C4H4Li2O6 (C2221): theory against experiment

Volume: experiment: 9.54 Å³/atom (120 K, diffraction) | calculated: r2SCAN+rVV10 9.27 Å³/atom